compound, symmetry, case, functional, result, measured
CeRhAs, Pnma, -, "OFR2, Reuss's bound, as under hydrostatic pressure", K_0 100 GPa, "bulk modulus = 70 GPa (250 K, synchrotron powder XRD in a diamond anvil cell to 2.5 GPa)"
Ni4B3, Pnma, -, r2SCAN meta-GGA, enthalpy of formation -0.28 eV atom⁻¹, "formation enthalpy = -179.1 kJ/mol (orthorhombic, 298 K)"
CeRu2Si2, "I4/mmm, no. 139", -, GGA-PBEsol, atomic volume 16.6 A^3/atom, volume = 17.15 Å³/atom (diffraction)
CsCl-type GdRh, -, -, BEEF-vdW, a-axis lattice constant 3.489 Å, a = 3.443 Å (CsCl type)
zinc-blende ZnS, F-43m, -, B3LYP, enthalpy of formation -1.02 eV atom⁻¹, "formation enthalpy = -206 kJ/mol (zincblende, 298.15 K)"
CdCl2-type Cl2Co, "R-3m, no. 166", at the r2SCAN+U+rVV10 geometry, G0W0@HSE06, calculated VBM–CBM gap 5.58 eV, "optical gap = 3.35 eV (single crystal, charge-transfer absorption edge)"
Tm2ZnS4, Pnma, -, B3LYP, enthalpy of formation -2.00 eV atom⁻¹, -
gamma-BrCu, -, -, r²SCAN-L, ν_TO(Γ) 126 cm-1, "zone-centre TO phonon = 121 cm⁻¹ (zinc blende, 190 K, Raman)"
beta-AgI, "P63mc, no. 186", -, revTPSS, enthalpy of formation -0.11 eV atom⁻¹, "formation enthalpy = -61.8 kJ/mol (iodargyrite, 298 K)"
KI, Fm-3m, -, r²SCAN+rVV10, calculated smallest valence-to-conduction band separation at the same k-point 4.58 eV, band gap = 6.2 eV (B1 (NaCl-type))
L12 Pd3Y, "Pm-3m, no. 221", -, r2SCAN meta-GGA, enthalpy of formation -0.88 eV atom⁻¹, "formation enthalpy = -316 kJ/mol (give or take 0.067, by direct synthesis calorimetry)"
H3LiO6Se2, "Pc, no. 7", -, PBE0, calculated VBM–CBM gap 6.77 eV, "optical gap = 4.9 eV (single crystal, 293 K, optical absorption edge)"